Within HSE06, InGa<sub>3</sub>P<sub>2</sub>As<sub>2</sub> (space group P3m1, no. 156) (at p = 4 GPa) (remark: without LO-TO splitting) is found to have a highest zone-center phonon frequency of 395 cm⁻¹. lithium nitride (Li<sub>3</sub>N) (space group Pm-3m, no. 221) (under uniaxial strain of -1.5% in the [001] direction) was studied in PBEsol (remark: without LO-TO splitting), where its highest zone-center phonon frequency equals 737 cm⁻¹. hexagonal cadmium selenide (+3.38% [1-100]/[0001] shear strain) was studied in r²SCAN (remark: without LO-TO splitting), where its highest zone-center phonon frequency equals 184 cm⁻¹. Within rVV10, TiF<sub>2</sub>Cl<sub>2</sub> (space group P2/c, no. 13) (at p = 4.5 GPa) (remark: without LO-TO splitting) is found to have a highest zone-center phonon frequency of 581 cm⁻¹. CaLa<sub>2</sub>Cu (space group P4mm, no. 99) was studied in PET-MAD-S 1.6 (machine-learned potential) (remark: without LO-TO splitting), where its highest zone-center phonon frequency equals 158 cm⁻¹. Within HSE06, chalcopyrite zinc germanium arsenide (remark: without LO-TO splitting) is found to have a highest zone-center phonon frequency of 279 cm⁻¹. In the lab, ZnGeAs2 (I-42d) shows a highest zone-centre phonon of 276 cm⁻¹ (room-temperature micro-Raman). Within r²SCAN, strontium thioaluminate (SrAl<sub>2</sub>S<sub>4</sub>) (space group I422, no. 97) ((110) in-plane biaxial strain of -1.6%) (remark: without LO-TO splitting) is found to have a highest zone-center phonon frequency of 531 cm⁻¹. Within PET-OMat-S (machine-learned potential), Cs3LaY2S6 (space group Cm) (remark: without LO-TO splitting) is found to have a highest zone-center phonon frequency of 252 cm⁻¹. Within PET-OMAD-S (machine-learned potential), HfTaZrSi<sub>6</sub> (space group P2, no. 3) (remark: without LO-TO splitting) is found to have a highest zone-center phonon frequency of 366 cm⁻¹. AgCuBi (space group I4mm, no. 107) was studied in r²SCAN (remark: doubtful: differences from other cells or methods may come from unequal k-meshes, smearings or other settings; without LO-TO splitting), where its highest zone-center phonon frequency equals 137 cm⁻¹. Within r²SCAN, Au<sub>2</sub>SnGeBr<sub>6</sub> (space group R-3, no. 148) (remark: doubtful: the cell's symmetry or starting geometry may have kept it from a lower structure; without LO-TO splitting) is found to have a highest zone-center phonon frequency of 156 cm⁻¹. Within r²SCAN, Ga<sub>5</sub>PAsSb<sub>3</sub> (space group R3m, no. 160) (remark: without LO-TO splitting) is found to have a highest zone-center phonon frequency of 346 cm⁻¹. Within r²SCAN, sodium ozonide (NaO<sub>3</sub>) (space group P2<sub>1</sub>, no. 4) (under uniaxial strain of -0.5% in the [001] direction) (remark: doubtful: the differences between the cells may be largely numerical noise or rounding; without LO-TO splitting) is found to have a highest zone-center phonon frequency of 1083 cm⁻¹. La2S2BrI (space group Pmm2) was studied in HSE06+D3 (remark: without LO-TO splitting), where its highest zone-center phonon frequency equals 271 cm⁻¹. Within PBEsol, Hf<sub>2</sub>Ti<sub>4</sub>CN<sub>5</sub> (space group P3m1, no. 156) (remark: without LO-TO splitting) is found to have a highest zone-center phonon frequency of 660 cm⁻¹. Ta5Pt2 (space group I4/mmm) was studied in EAM (force field) (remark: doubtful: it relaxed to a cell whose proportions differ from the given one's by over 8%; without LO-TO splitting), where its highest zone-center phonon frequency equals 143 cm⁻¹.